compound & space group & case & method & remark & result & expt. \\
\hline
(101) Co2Pt3Cu surface & P4/mmm, no. 123 & 7.8 Å slab & AM05 & doubtful: it includes the strain energy of another functional's geometry & surface energy 2.49 J/m² & - \\
NaZnSO4F & C2/c, no. 15 & Cl_O (site 2 of 2), 1 of 16 replaced & MS-PBEl & doubtful: it includes the strain energy of another functional's geometry & substitution energy 2.80 eV & - \\
ordered Li2BaCd2Si1.5Ge0.5 & Cm, no. 8 & - & PET-OMat-S (machine-learned potential) & - & bulk modulus 39 GPa & - \\
MnPd2Ga & - & thin (100)-oriented layer, thickness ≈ 8 Å, indexed as {110} in the underlying tetragonal cell, Al substituted for the outermost Ga & HSE06 & - & work function 4.32 eV & - \\
La2Ni2Zn & Immm & (100) surface, 8.6 Å film & PBEsol & - & density of states within about 0.2 eV of the Fermi level 1.022 states/eV per atom & - \\
β-LiSn & - & V_Sn^0 (site 2 of 2), 24-atom host supercell, Li-rich regime & HSE06 & doubtful: it includes the strain energy of another functional's geometry & formation energy 0.09 eV & - \\
MgY4In3 & - & thin (100)-oriented layer, approximately 10 Å thick, {110} in cubic notation, with mercury replacing the outermost indium & PBEsol & - & computed band gap 0.00 eV & - \\
K3Nb2BiO9 & P-3m1, no. 164 & V_Nb^0, calculated in a cell of 30 atoms & PBEsol & doubtful: two programs disagree under PBEsol & largest spin moment on one atom 0.845 μB & - \\
BaYCu2Ge2 & P-3m1, no. 164 & - & r2SCAN & - & lattice constant a 4.352 Å; lattice constant c 8.117 Å & - \\
powellite (calcium molybdate) & - & Ge_O, 1 of 16 replaced & PBEsol & - & computed widest gap near the Fermi level 1.586 eV; computed gap between filled and empty levels 0.409 eV & undoped CaMoO4 (I41/a): band gap 4.76 eV (single crystal, optical absorption edge) \\
LaNbO4 (lanthanum niobate) & I41/a, no. 88 & Hf_Nb, with 12.5% hafnium & PBEsol & - & net spin moment of the cell 0.990 μB; largest spin moment on one atom 0.096 μB & - \\
MgHg2ZnTe4 & R3m & neutral Hg vacancy (site 2 of 2), 32-atom cell & r2SCAN+D3(BJ) & - & computed widest gap near the Fermi level 0.771 eV; computed gap between filled and empty levels 0.000 eV & - \\
CoGa4Al & I4/mcm, no. 140 & Al_Ga^0, 24-atom cell, chemical potentials of the pure elements & HSE06 & doubtful: it includes the strain energy of another functional's geometry & formation energy -0.17 eV & - \\
RuNiGaAl & Pmmm, no. 47 & - & HSE06 & - & bulk modulus 205 GPa & - \\
Ru5Rh2Al7 & P2/m & Cu substituting for Ru (site 2 of 3), 1 in 10 & HSE06 & - & density of states within about 0.4 eV of the Fermi level 0.261 states/eV per atom & - \\
CaWO4 (calcium tungstate) & C2/c, no. 15 & Ta_Ca, 1 of 4 replaced & AM05 & doubtful: the moment doesn't fit the electron count, so bands are partly filled on this k-mesh & net spin moment of the cell 1.118 μB; largest spin moment on one atom 0.879 μB & - \\
ScAg3As2O8 & C2/m, no. 12 & N_O (site 1 of 3), 1 of 16 replaced & LDA & doubtful: it includes the strain energy of another functional's geometry & substitution energy 4.23 eV & - \\
MgZnScAs2 & P3m1, no. 156 & - & r2SCAN+D3(BJ) & doubtful: it includes the strain energy of another functional's geometry & energy of mixing from Mg2ScAs2 and Zn2ScAs2 in the P-3m1 structure -7.896 meV/atom & - \\
Zr2Si (dizirconium silicide) & I4/mcm, no. 140 & Ni_Si, 1 of 8 replaced & LDA & - & density of states within about 0.4 eV of the Fermi level 0.757 states/eV per atom & - \\
Cs2ReFBr5 & I4mm & (100) surface, 11.2 Å film & PBEsol & not the ground state & magnetic moment 0.33 μB per atom & - \\
ZnFePO5 & P-1, no. 2 & - & r2SCAN & - & largest spin moment on one atom 3.945 μB & - \\
β-beryllium oxide & - & - & DSH & - & computed widest gap near the Fermi level 11.03 eV; computed gap between filled and empty levels 11.03 eV & BeO (P63mc): band gap 10.6 eV \\
Mg3Sc4Cu & P4/mmm & (110) surface, 11.5 Å film & r2SCAN+D3(BJ) & - & work function 3.52 eV & - \\
(100) Fr2NbSeBr5 surface & I4mm, no. 107 & 3.8 Å slab & PBEsol & - & electron affinity 4.41 eV & - \\